Relaxed structures from a DFT study of InN (P63mc) with O on 1.39% of the N sites (4.5×10²⁰ cm⁻³); periodic array of neutral dopants, at the undoped r2SCAN lattice

They can include metastable forms, forms that only their symmetry keeps from distorting, and reference structures, such as a clean host or a free molecule. Many lattices were held, and may come from another functional.

A doped cell (72 In, 71 N and 1 O atoms), relaxed in r2SCAN on the undoped crystal's lattice:
144
Lattice="0 12.2887 0 -10.6423 6.1444 0 0 0 17.1656" pbc="T T T"
N -3.536 2.058 2.15
N -1.776 5.105 2.15
N -7.107 8.202 2.15
N -3.547 8.192 2.149
N -8.866 11.25 2.15
N -1.759 11.27 2.15
N -7.095 14.337 2.149
N -8.883 17.414 2.15
O 0 2.048 2.153
N -5.327 5.124 2.152
N 0 8.186 2.152
N -5.315 11.268 2.152
In -5.319 7.171 2.846
In -1.777 7.169 2.846
In -3.546 10.238 2.846
In -8.866 13.313 2.846
In -5.323 13.315 2.846
In -7.096 16.382 2.846
In -3.559 4.103 2.856
In 0 4.161 2.867
In -8.812 7.136 2.867
In -7.084 10.247 2.856
In 0 10.228 2.856
In -1.83 13.28 2.867
N -1.765 1.029 5.008
N -7.099 4.099 5.013
N -3.55 4.098 5.019
N 0 4.086 5.008
N -8.878 7.174 5.008
N -5.326 7.171 5.013
N -1.774 7.163 5.013
N -7.092 10.242 5.019
N -3.543 10.243 5.013
N 0 10.237 5.019
N -8.869 13.308 5.013
N -5.317 13.315 5.013
In 0 2.048 5.728
In -3.55 2.053 5.718
In -5.326 5.123 5.713
In -1.779 5.12 5.718
In -7.092 8.197 5.718
In -3.547 8.192 5.71
In 0 8.187 5.713
In -8.863 11.264 5.718
In -5.316 11.267 5.713
In -1.771 11.26 5.718
In -7.095 14.337 5.71
In -8.871 17.405 5.718
N -3.543 2.047 7.881
N 0 2.048 7.886
N -8.869 5.124 7.881
N -5.321 5.12 7.88
N -1.771 5.117 7.881
N -7.099 8.191 7.881
N -3.547 8.192 7.877
N 0 8.193 7.88
N -8.872 11.262 7.881
N -5.322 11.264 7.88
N -1.773 11.269 7.881
N -7.095 14.337 7.877
In -1.774 1.024 8.585
In -7.095 4.096 8.573
In -3.547 4.096 8.575
In 0 4.096 8.585
In -8.869 7.168 8.585
In -5.321 7.169 8.573
In -1.774 7.168 8.573
In -7.095 10.24 8.575
In -3.547 10.241 8.573
In 0 10.241 8.575
In -8.869 13.313 8.573
In -5.321 13.313 8.573
N -7.097 4.097 10.741
N -3.547 4.096 10.744
N -5.323 7.17 10.741
N -1.774 7.166 10.741
N -7.095 10.24 10.744
N -3.545 10.241 10.741
N 0 10.241 10.744
N -8.868 13.311 10.741
N -5.32 13.314 10.741
N -1.771 1.025 10.753
N 0 4.093 10.753
N -8.871 7.17 10.753
In -3.548 2.049 11.435
In 0 2.048 11.447
In -8.869 5.12 11.435
In -5.323 5.121 11.428
In -1.774 5.121 11.435
In -7.094 8.193 11.435
In -3.547 8.192 11.428
In 0 8.191 11.428
In -8.868 11.265 11.435
In -5.32 11.265 11.428
In -1.774 11.264 11.435
In -7.095 14.337 11.428
N -3.547 2.047 13.609
N 0 2.048 13.627
N -8.868 5.121 13.609
N -5.322 5.121 13.599
N -1.773 5.12 13.609
N -7.096 8.192 13.609
N -3.547 8.192 13.599
N 0 8.192 13.599
N -8.87 11.264 13.609
N -5.321 11.265 13.599
N -1.774 11.266 13.609
N -7.095 14.337 13.599
In -7.093 4.095 14.286
In -3.55 4.098 14.286
In 0 4.103 14.293
In -8.863 7.165 14.293
In -5.319 7.167 14.286
In -1.774 7.171 14.286
In -7.092 10.242 14.286
In -3.55 10.239 14.286
In 0 10.237 14.286
In -8.868 13.315 14.286
In -5.324 13.312 14.286
In -1.779 13.31 14.293
N -1.774 1.024 16.485
N -7.096 4.097 16.459
N -3.552 4.099 16.459
N 0 4.097 16.485
N -8.868 7.168 16.485
N -5.322 7.169 16.459
N -1.774 7.167 16.459
N -7.09 10.243 16.459
N -3.546 10.241 16.459
N 0 10.235 16.459
N -8.868 13.312 16.459
N -5.32 13.314 16.459
In 0 2.048 17.077
In -3.557 2.056 17.142
In -5.326 5.123 17.146
In -1.785 5.125 17.142
In -7.085 8.2 17.142
In -3.547 8.192 17.142
In 0 8.187 17.146
In -8.857 11.269 17.142
In -5.317 11.267 17.146
In -1.772 11.253 17.142
In -7.095 14.337 17.142
In -8.87 17.397 17.142
